Calculated properties

Formula & Space group & Case & lab value & Functional & Result \\
\hline
Pd2NiSn4 & R-3m & - & - & r²SCAN+rVV10 & ΔE_f -0.34 eV per atom \\
tetragonal NbAs & I41md, #109 & under +0.75% shear between [100] and [001] & unstrained NbAs (I41md): band gap 0 eV (metallic, no gap) & hybrid DFT (HSE06) & calculated VBM–CBM gap 0.00 eV \\
monoclinic Zn3MgSeSTe2 & Cm, #8 & - & - & MACE-MPA-0 (machine-learned potential) & lowest zone-center optical phonon frequency (negative if imaginary) 45.56 cm^-1 \\
monoclinic CuAg9 & C2/m, #12 & uniaxially strained by +2% along [001] & - & DFT (PBEsol) & volume 16.2 Å³/atom \\
monoclinic TaRbP2O8 & C2/m, #12 & uniaxially strained by +1.5% along [001] & - & DFT (r2SCAN) & volume 16.0 Å³/atom \\
monoclinic Pb3Cr3STe5 & Cm, #8 & - & - & DFT (r2SCAN) & magnetic moment 1.00 Bohr magnetons per atom \\
FePt2Pd6 & C2/m & - & - & DFT (PBEsol) & mean density of states in a window of roughly ±0.2 eV centred on E_F 1.112 states/eV per atom; electron spin polarization in an energy window around E_F -7.80 %; highest spin moment of any atom 3.340 μB \\
FeSbO4 & I41md & +2.4% biaxial strain in the (001) plane & - & optB88-vdW & magnetic moment 0.00 Bohr magnetons per atom \\
PbTiAs2O8 & C2/m & +4.5% biaxial strain in the (010) plane & - & SevenNet-l3i5 (machine-learned potential) & E_strain 15.99 meV/atom; mean in-plane stress (negative in compression) 3.671 GPa \\
tetragonal MgPdLa2Sb2O2 & P-4m2, #115 & - & - & DFT (r2SCAN) & mass per unit volume 6.505 g cm⁻³; avg. NN distance r_NN 2.587 angstrom; lattice parameter a 4.141 angstrom; cell parameter along the c axis 10.19 angstrom; mean Mg-site bond distance (CN = 8) 2.857 angstrom \\
hexagonal SnAuZr & P63mc, #186 & - & - & PET-OMAD-S (machine-learned potential) & ΔE_f -0.54 eV per atom \\
C4H6Cl10Ge4 & P-1 & -1% uniaxial strain along [010] & - & r²SCAN+D3(BJ)-ATM & calculated VBM–CBM gap 4.39 eV \\